Calculated properties

| compound | space group | system | functional | remark | result | observed |
|---|---|---|---|---|---|---|
| orthorhombic ordered Ti0.25Zr0.75O2 | C222, no. 21 | - | DFT-PBE | - | lowest optical phonon frequency at Γ (imaginary shown as negative) 101.7 cm^-1 | - |
| Sb2Se2Te | - | ultrathin sheet, biaxial strain ε∥ = -0.8% | DFT (LDA) | - | conduction-band effective mass 0.11 m0 | - |
| monoclinic Sb2Se5Sn2 | Cm, no. 8 | under uniaxial strain of -3% in the [100] direction | DFT (r2SCAN) | - | energy relative to the unstrained structure 4.418 meV per atom; σ_uniaxial (tensile > 0) -1.656 GPa | - |
| monoclinic C4NbTaW2 | P2/m, no. 10 | ε_biax = -0.5% in the (100) plane | PET-OMat-S (machine-learned potential) | - | volume per atom 11 Å³ per atom | - |
| ZnTe | F-43m | - | PBE+D3(BJ) | - | volume per atom 29 Å³ per atom | volume = 28.08 Å³/atom (diffraction) |
| AgZn2InS4 | I-42m | - | DFT-PBEsol | - | conduction-band effective mass 0.13 m0 | - |
| trigonal Al2InSb3 | P3m1, no. 156 | - | MACE-MPA-0+D3(BJ) (machine-learned potential) | without LO-TO splitting | highest optical phonon frequency at Γ 303 cm^-1 | - |
| monoclinic Al5NiTi2 | P2, no. 3 | - | EAM (force field) | - | lowest optical phonon frequency at Γ (imaginary shown as negative) 100.3 cm^-1 | - |
| tetragonal FePdPt2 | P4/mmm, no. 123 | in the unit cell of FePdNi2 | LDA (VWN) | doubtful | mean Fermi speed 3.063 10⁵ m/s | - |
| tetragonal Co3Ni3Pt2 | P-4m2, no. 115 | ε_biax = -2% in the (001) plane | DFT-PBEsol | - | a-axis length 3.539 Å; c lattice constant 7.335 Å; density 13.43 g/cm³; mean nearest-neighbour (NN) spacing 2.503 Å; shortest Co–neighbor distance in the first coordination shell 2.503 Å; longest Co bond length in the first coordination shell 2.554 Å | - |
| orthorhombic CsF5InV | Imma, no. 74 | - | DFT (r2SCAN) | - | calculated E_CBM − E_VBM over the mesh k-points only (may exceed the true Eg, taken as 0 if below 0.1 eV) 0.00 eV | - |
| monoclinic ordered Ge0.375Si0.625 | Cm, no. 8 | uniaxial strain ∥ [100]: +1.5%, transverse dimensions constant | Tersoff (force field) | - | lowest optical phonon frequency at Γ (imaginary shown as negative) 136.0 cm^-1 | - |